DFT results

Task: estimate the PET-OMat-S (machine-learned potential) result for HfY₂O₅ (Cmcm, orthorhombic) (ε_biax = +1.2% in the (001) plane).
Answer: cell volume per atom 15.9 A^3/atom

Q: What does rev-vdW-DF2 give for YOCl (R3̄m, rhombohedral)?
A: The bulk modulus B is 42 GPa.

Task: estimate the hybrid DFT (HSE06) result for BiBaAsO₆ (P312, trigonal).
Answer: heat of formation -1.59 eV atom⁻¹

Q: What does DFT (PBEsol) give for VNbLi₂S₄ (P6̄m2, hexagonal)?
A: The min. optical phonon freq. at Γ (imag. as negative) is 66.03 cm-1.

Task: estimate the SevenNet-0 (machine-learned potential) result for ordered Hf₂.₅Zr₀.₅C (C2, monoclinic) (remark: without LO-TO splitting).
Answer: highest optical phonon frequency at Γ 621 cm-1

Task: estimate the M06-SX result for MgZn5Se2Te4 (P3m1) (+2.25% uniaxial strain along [1-100], other dimensions held).
Answer: calculated smallest direct gap 1.674 eV

Task: estimate the DFT (r2SCAN) result for Ag4CuAuNb2Te8 (I-4m2).
Answer: cell volume per atom 31.5 A^3/atom

Task: estimate the hybrid DFT (HSE06) result for SnGe₁₂Si (R3m, rhombohedral) (under 6 GPa).
Answer: calculated band-gap energy 0.45 eV

Q: What does PET-OMAD-S (machine-learned potential) give for PtPdSi (F-43m)?
A: The heat of formation is -0.75 eV atom⁻¹.

Q: What does SevenNet-0 (machine-learned potential) give for Al₂Y₆CN (P4/mmm, tetragonal)?
A: The elastic modulus C44 is 26.76 GPa, the Poisson's ratio (Hill) is 0.298, the longitudinal sound speed in the polycrystalline material is 5.162 km s⁻¹, the isotropic aggregate VS is 2.767 km s⁻¹ and the elastic Debye temperature θD is 323.9 K.

Q: What does DFT (r2SCAN) give for beta-Pt₃Nb (under 10 GPa)?
A: The cell volume per atom is 15.1 A^3/atom.
In experiments on Pt3Nb (P21/m) at ambient pressure, the volume is 15.35 Å³/atom (diffraction).

Q: What does DFT (LDA) give for half-Heusler ZrPdPb (F-43m) (remark: doubtful: the cell isn't fully relaxed)?
A: The bulk modulus B is 133 GPa.